Simulation summary

tetragonal Th₂Cu (No. 140)
functional: r²SCAN
softest optical mode frequency at q = 0 (negative if unstable): 27.51 cm⁻¹

CuZr (Pm-3m), -1.5% biaxial strain in the (111) plane
functional: EAM (force field)
softest optical mode frequency at q = 0 (negative if unstable): 188.3 cm⁻¹

K2NiF4-type strontium orthotitanate, biaxially strained by +2% in the (110) plane
functional: PBE
softest optical mode frequency at q = 0 (negative if unstable): 39.43 cm⁻¹
one-third of the trace of the high-frequency dielectric tensor: 5.010
n_avg (long-wavelength limit, mean over directions): 2.238
experiment: unstrained Sr2TiO4 (I4/mmm): electronic permittivity 4.5 (powder, infrared reflectivity fit)

15R-silicon carbide
functional: PBEsol
softest optical mode frequency at q = 0 (negative if unstable): 161.4 cm⁻¹
one-third of the trace of the high-frequency dielectric tensor: 7.185
n_avg (long-wavelength limit, mean over directions): 2.680
ne − no: 0.052
experiment: electronic permittivity 6.52 (15R, in the basal plane, 300 K), refractive index 2.69 (15R, at 589.5 nm, along c, 300 K); SiC (15-layer polytype, R3m): size of the birefringence 0.0474 (doped, at 584 nm, interference fringes in a prism)

GaP (R-3m), +2% biaxial strain in the (11-20) plane
functional: PBEsol
softest optical mode frequency at q = 0 (negative if unstable): 73.27 cm⁻¹

rhombohedral silver antimony sulfide (No. 160)
functional: r²SCAN
softest optical mode frequency at q = 0 (negative if unstable): 15.07 cm⁻¹

trigonal ordered NbMo₀.₅W₀.₅Fe₄ (No. 156)
functional: PET-OMat-S (machine-learned potential)
softest optical mode frequency at q = 0 (negative if unstable): 83.24 cm⁻¹

cubic sodium hexafluoroantimonate (No. 225), ε_[110] = -0.8%, uniaxial
functional: PBEsol
softest optical mode frequency at q = 0 (negative if unstable): -27.60 cm⁻¹
one-third of the trace of the high-frequency dielectric tensor: 1.753
n_avg (long-wavelength limit, mean over directions): 1.324

orthorhombic ordered Mg₀.₃₇₅Cd₀.₃₇₅Zn₀.₂₅O (No. 25)
functional: MACE-MPA-0 (machine-learned potential)
softest optical mode frequency at q = 0 (negative if unstable): -119.0 cm⁻¹

MnFe7 (Cmmm)
functional: SevenNet-l3i5 (machine-learned potential)
softest optical mode frequency at q = 0 (negative if unstable): -27.38 cm⁻¹

trigonal ordered W₀.₅Mo₀.₅S₁.₅Se₀.₅ (No. 156), biaxially strained by +2% in the (0001) plane
functional: PBE+D3(BJ)
softest optical mode frequency at q = 0 (negative if unstable): 29.26 cm⁻¹
one-third of the trace of the high-frequency dielectric tensor: 12.88
n_avg (long-wavelength limit, mean over directions): 3.589

Sc2InAlN4 (P2/m), -1.5% biaxial strain in the (001) plane, other dimensions held
functional: LDA
softest optical mode frequency at q = 0 (negative if unstable): 163.7 cm⁻¹
one-third of the trace of the high-frequency dielectric tensor: 8.371
n_avg (long-wavelength limit, mean over directions): 2.893

SOD-magnesium oxide
functional: PBE
softest optical mode frequency at q = 0 (negative if unstable): 191.9 cm⁻¹
one-third of the trace of the high-frequency dielectric tensor: 2.596
experiment: MgO (Fm-3m): electronic permittivity 2.944 (single crystal, 300 K)

tetragonal ordered Sr₀.₅Ca₀.₅SnO₃ (No. 123)
functional: rigid-ion Morse (force field)
softest optical mode frequency at q = 0 (negative if unstable): -36.21 cm⁻¹

InGaSb2 (P3m1), +1% uniaxial strain along [11-20]
functional: PBEsol
softest optical mode frequency at q = 0 (negative if unstable): 29.85 cm⁻¹

Na4SSe (P4/mmm), -2% biaxial strain in the (001) plane
functional: PET-MAD-S 1.6 (machine-learned potential)
softest optical mode frequency at q = 0 (negative if unstable): 120.7 cm⁻¹

orthorhombic CoMoSi₄ (No. 65)
functional: PBEsol
softest optical mode frequency at q = 0 (negative if unstable): -129.8 cm⁻¹

tetragonal BaAl₄ (No. 139), under biaxial strain of +4.5% in the (001) plane, other dimensions fixed
functional: LDA
softest optical mode frequency at q = 0 (negative if unstable): 64.84 cm⁻¹

cubic double perovskite Pb₂LuNbO₆
functional: MACE-MPA-0 (machine-learned potential)
softest optical mode frequency at q = 0 (negative if unstable): -176.2 cm⁻¹

hcp Cu (P63/mmc), +1% uniaxial strain along [11-20]
functional: PBE
softest optical mode frequency at q = 0 (negative if unstable): 105.7 cm⁻¹

orthorhombic ordered In₀.₅Ga₀.₅P (No. 31), biaxially strained by -0.75% in the (001) plane
functional: PBE
softest optical mode frequency at q = 0 (negative if unstable): 62.13 cm⁻¹

wurtzite indium nitride
functional: SevenNet-0 (machine-learned potential)
softest optical mode frequency at q = 0 (negative if unstable): 77.98 cm⁻¹

monoclinic TiPtS₄ (No. 10), P = 4.5 GPa
functional: PBE+D3(BJ)
softest optical mode frequency at q = 0 (negative if unstable): -199.9 cm⁻¹

monoclinic ordered Si₀.₅Ge₀.₅ (No. 11)
functional: CHGNet 0.3.0 (machine-learned potential)
softest optical mode frequency at q = 0 (negative if unstable): 40.28 cm⁻¹

B2 AlRu, ε_[111] = -3%, uniaxial
functional: PBEsol
softest optical mode frequency at q = 0 (negative if unstable): 314.0 cm⁻¹

cubic ordered Ge₀.₁₂₅Si₀.₈₇₅ (No. 215), under biaxial strain of -2.25% in the (001) plane, other dimensions fixed
functional: PET-OMat-S (machine-learned potential)
softest optical mode frequency at q = 0 (negative if unstable): 114.5 cm⁻¹

orthorhombic ZnPbS₂ (No. 59)
functional: PBEsol
softest optical mode frequency at q = 0 (negative if unstable): -143.8 cm⁻¹

ScAlO3 (C2/m)
functional: MACE-MPA-0 (machine-learned potential)
softest optical mode frequency at q = 0 (negative if unstable): 101.9 cm⁻¹

CsCl-type cesium auride, ε_[001] = +2.4%, uniaxial
functional: SevenNet-l3i5+D3(BJ) (machine-learned potential)
softest optical mode frequency at q = 0 (negative if unstable): 57.79 cm⁻¹

trigonal Se (P3121), +3% biaxial strain in the (0001) plane
functional: LDA
remark: doubtful: it relaxed to a cell whose proportions differ from the given one's by over 8%
softest optical mode frequency at q = 0 (negative if unstable): 128.9 cm⁻¹

orthorhombic BeZnSeTe (No. 25), biaxially strained by +3.6% in the (100) plane
functional: PBE+D3(BJ)
softest optical mode frequency at q = 0 (negative if unstable): 45.99 cm⁻¹

alpha-tungsten trioxide (No. 129), under uniaxial strain of +2.25% in the [001] direction, other dimensions fixed
functional: PET-OMat-S (machine-learned potential)
softest optical mode frequency at q = 0 (negative if unstable): 61.02 cm⁻¹